| crystal | symmetry | system | method | calculated band gap [eV] | experiment |
|---|---|---|---|---|---|
| FeRh₄La₂Sb₃ | P4̄m2 | fixed La₂Rh₄FeAs₃ cell | HSE03 | 0.00 | - |
| argyrodite Li₆PS₅Cl | - | - | mTASK | 4.14 | band gap 3.88 eV (powder, UV-vis diffuse reflectance) |
| Ga₃AlPAs₂Sb | P1 | - | HSE12s | 1.45 | - |
| Cd₂OSe | P4/nmm | - | WC | 0.00 | - |
| GaZnF₅ | Immm | uniaxially strained by -3% along [100] | HSE | 6.50 | - |
| Pb6SSe4Te | Cm | at 4.5 GPa | GGA-PBEsol | 0.00 | - |
| monoclinic tungstia | P2₁/c | +4.5% shear deformation between [010] and [001] | HSE | 2.89 | unstrained WO3 (P21/c): band gap 2.7 eV (indirect) |
| NbTiMoS6 | P3m1 | -2% biaxial strain in the (0001) plane | MS-PBEl | 0.00 | - |
| Pt | R-3m | - | HISS+SOC | 0.00 | Pt (Fm-3m): band gap 0 eV (a metal, no gap) |
| barium lithium orthosilicate | I4̄2m | +2% biaxial strain in (100), no Poisson relaxation | TASK | 7.17 | - |
| C₅H₅NO₃S | P2₁/c | pressurized to 3 GPa | rVV10 | 2.67 | - |
| MnAl2SnO6 | R3 | - | GW (G₀W₀@r2SCAN) | 3.42 | - |